Calculated properties

| Formula | Symmetry | Case | Theory | Remark | Result | expt. |
|---|---|---|---|---|---|---|
| MgW2N4(0001) slab | R-3m | - | r²SCAN+rVV10 | - | E_vac − EF 7.0 eV | - |
| Li3Ag14GaBr18 | P31m | - | DFT (r2SCAN) | - | optical dielectric constant calculated with r2SCAN 3.96 | - |
| CoNi3Si4 | R3 | - | DFT (r2SCAN) | - | volume per atom 11 Å3/atom | - |
| strontium zirconium selenide (SrZrSe3) | Pnma | - | DFT (r2SCAN) | - | magnetic moment 0.0 μB per atom | - |
| Tl2NbSe2 | R3m | - | r²SCAN+rVV10 | - | enthalpy of formation -0.6 eV atom⁻¹ | - |
| Y5As4Te(001) slab | Immm | - | r²SCAN+rVV10 | - | surface energy σ 1.0 J/m2 | - |
| eta2-CuAl(201) slab | - | - | DFT (r2SCAN) | - | surface energy σ 1.5 J/m2 | - |
| Y2(CN2)3 | C2/m | - | DFT (r2SCAN) | - | elongation of the equilibrium crystal habit 1.74; flatness of the crystal's equilibrium form 1.37; Wulff area ratio A_{hkl}/A_total for the dominant form 37 %; mean surface energy of the equilibrium morphology 0.67 J/m2; formation energy of a 5-nanometer particle -0.858 eV atom⁻¹; sphericity Ψ of the equilibrium particle shape 0.83 | - |
| ordered BeSn0.5Si0.5As2 | I-4 | - | r²SCAN+rVV10 | - | mass density 4.73 g cm⁻³; energy relative to competing phases 14 meV/atom; crystal binding energy relative to isolated atoms 3.80 eV atom⁻¹ | - |
| Ba2ThAs2Se | R-3m | - | r²SCAN+rVV10 | - | enthalpy of formation -1.8 eV atom⁻¹ | - |
| Sc2CoSi2(20-1) slab | C2/m | - | DFT (r2SCAN) | - | surface energy σ 1.3 J/m2 | - |
| Y2ZrC2 | P-3m1 | - | r²SCAN+rVV10 | the magnetic order is undecided | magnetic moment 0.1 μB per atom | - |
| ordered RbMgBr0.5Cl2.5 | P4/mmm | - | r²SCAN+rVV10 | - | volume per atom 25 Å3/atom | - |
| SbAsSeS2 | P21/c | - | r²SCAN+D4 | - | enthalpy of formation -0.2 eV atom⁻¹ | - |
| SnTaO3 | Fd-3m | - | DFT (r2SCAN) | - | enthalpy of formation -2.3 eV atom⁻¹ | - |
| ordered AlAs0.5P0.5 | Pmc21 | - | DFT (r2SCAN) | - | enthalpy of formation -0.7 eV atom⁻¹ | - |
| HfNiP | Pnma | - | DFT (r2SCAN) | - | rigidity modulus 97 GPa; modulus of elasticity 251 GPa | - |
| Ba3Ge4S | Pnma | - | HSEsol | - | magnetic moment 0.0 μB per atom | - |
| Be4GeSi3N8 | P1 | - | G₀W₀@r²SCAN (with r²SCAN's spin-orbit coupling added) | - | minimum vertical band gap from one-shot GW with spin-orbit coupling 7.43 eV; computed G₀W₀+SOC gap difference Eg(direct) − Eg(fundamental) 0.24 eV | - |
| CaRe9Ru50 | Pm | - | DFT (r2SCAN) | - | mass density 13.58 g cm⁻³; energy relative to competing phases 52 meV/atom; crystal binding energy relative to isolated atoms 6.42 eV atom⁻¹; density of states at the Fermi level 0.76 per eV per atom | - |
| ordered BeTe0.25Se0.75 | Pmm2 | hydrogen at an interstitial site | the study of a defect (r²SCAN+rVV10, against HSE06's band edges) | - | E_form (mid-gap Fermi level, growth conditions favoring the defect) 2.03 eV | - |
| Nb5Ru3 | Im-3m | - | DFT (r2SCAN) | - | volume per atom 16 Å3/atom | - |
| ZrO2 | Pbca | - | hybrid DFT (HSE06) | - | computed minimum direct energy gap 5.44 eV | ZrO2 (monoclinic, P21/c): smallest direct gap = 5.3 eV (electron energy loss spectroscopy) |
| edgarbaileyite (Hg6Si2O7) | - | - | DFT (r2SCAN) | - | mass density 8.89 g cm⁻³; energy relative to competing phases -38 meV/atom; crystal binding energy relative to isolated atoms 3.52 eV atom⁻¹ | density = 9.4 g/cm³ (edgarbaileyite, directly measured) |